According to GGA-PBEsol, HfTiGeSi3 (space group C2) has a volume of 15.2 Å³/atom.

At the r²SCAN level, ZnAs2 (space group I4_122) shows a volume of 21.5 Å³/atom. Experiment gives ZnAs2 (P21/c) a volume of 23.29 Å³/atom (diffraction).

According to PET-MAD-S 1.6+D3(BJ) (machine-learned potential), Sc2CSe (space group P3m1) has a volume of 21.0 Å³/atom.

According to LDA, PtNiSi2 (space group Pmc2_1) has a volume of 13.1 Å³/atom.

At the GGA-PBE level, NiCuAl3 (space group P3m1) shows a volume of 14.4 Å³/atom.

According to r2SCAN+D3(BJ), AlGa2BNP3 (space group Pm) has a volume of 15.6 Å³/atom.

At the PET-OMAD-S (machine-learned potential) level, In3PAs2 (space group Imm2) shows a volume of 27.3 Å³/atom.

According to GGA-PBEsol, YRe2GeC (space group Cmcm) has a volume of 15.8 Å³/atom.

At the GGA-PBEsol level, MoB4 (space group Immm) shows a volume of 8.4 Å³/atom.

According to MACE-MPA-0 (machine-learned potential), LiTbPb (space group F-43m) has a volume of 24.6 Å³/atom.

At the GGA-PBEsol level, TaNbRu3Co3 (space group P4mm) shows a volume of 13.0 Å³/atom.

According to PBEsol+D3, epsilon-GaTe (space group P-6m2) has a volume of 29.7 Å³/atom. In the lab, GaTe (C2/m) shows a volume of 29.94 Å³/atom (diffraction).

At the GFN1-xTB (tight binding) level, In2PAs (space group P3m1) shows a volume of 27.2 Å³/atom.

At the EAM (force field) level, hexagonal close-packed Ag shows a volume of 17.0 Å³/atom. Measurements on it find a volume of 17.81 Å³/atom (diffraction).

At the PW91 level, PtIrPd2Ge2Si2 (space group Pm) shows a volume of 15.9 Å³/atom.

According to GGA-PBE, In8AlGaP2As8 (space group Pm) has a volume of 27.8 Å³/atom.